Task: estimate the LDA result for smithsonite (ZnCO3).
Answer: hole effective mass mh* harmonically averaged over directions 1.585 m_0

Task: estimate the PBEsol result for the (100) facet of YNi2B2C (I4/mmm, No. 139) (d_slab = 5.3 Å).
Answer: specific surface energy 2.4 J/m2

Q: What does HSE03 give for a sheet of MoSSe (P-3m1, No. 164) (thickness of 2 layers)?
A: The conduction band minimum below the vacuum level is 4.5 eV.

Task: estimate the PBEsol result for neutral V_I in Li4NI (R-3m, No. 166) (24-atom supercell) (remark: doubtful).
Answer: total spin magnetic moment of the cell 0.111 μ_B and maximum atom-resolved spin moment 0.001 μ_B

Q: What does PBEsol give for W2S5O (I4/mmm, No. 139)?
A: The volume is 23 Å³ per atom.

Q: What does PBEsol give for rhombohedral In2O3?
A: The volume is 13 Å³ per atom.
In the lab, it shows a volume of 12.61 Å³/atom (diffraction).

Q: What does PBEsol give for Ag_Pt in PtAl2 (I4/mmm, No. 139) (doped at 1 in 8, biaxially strained by +1% in the (001) plane)?
A: The electronic DOS in a window of about ±0.4 eV centered on the Fermi energy is 0.396 states/eV per atom.

Task: estimate the RPBE result for N substituting for O in PtCoO2 (R-3m) (25% N) (remark: doubtful).
Answer: electronic DOS in a window of about ±0.4 eV centered on the Fermi energy 0.562 states/eV per atom and spin polarization near the Fermi level -33.71 %

Task: estimate the PBEsol result for a (10-10) film of CdTe (approx. thickness 12 Å, Se instead of the outermost Te).
Answer: average nearest-neighbor distance 2.691 Å, thickness between the outermost atoms 9.129 Å and nearest-neighbour separation between a substitutional atom and the host film 2.536 Å

Q: What does optB86b-vdW give for Na3MnCAsO7 (P21/m, No. 11)?
A: The magnetic moment per atom is 0.4 μ_B/atom.

Q: What does HSE03 give for CdBi2O6 (Pmn21, No. 31)?
A: The calculated E_gap is 0.7 eV.

Q: What does rVV10 give for Ge2Sb4SeTe7 (P1, No. 1)?
A: The calculated largest eigenvalue gap in the neighborhood of the Fermi level is 0.299 eV and the calculated HOMO-LUMO energy gap ΔEHL is 0.299 eV.

Q: What does PBE give for the (110) facet of ordered CuIn0.5Al1.5 (Fmm2, No. 42) (d_slab = 8.8 Å)?
A: The calculated E_gap is 0.0 eV.

Task: estimate the PET-MAD-S 1.6 (machine-learned potential) result for the (100) facet of ordered W0.5Mo0.5Si2 (C2/m, No. 12) (d_slab = 3.9 Å).
Answer: specific surface energy 2.1 J/m2

Task: estimate the HSE06 result for a sheet of CuC2N2S2 (P-1, No. 2) (thickness of 2 layers) (remark: not the ground state).
Answer: magnetic moment per atom 0.1 μ_B/atom

Task: estimate the r2SCAN result for TaNbP2 (Cm).
Answer: formation energy from the elements -1.1 eV per atom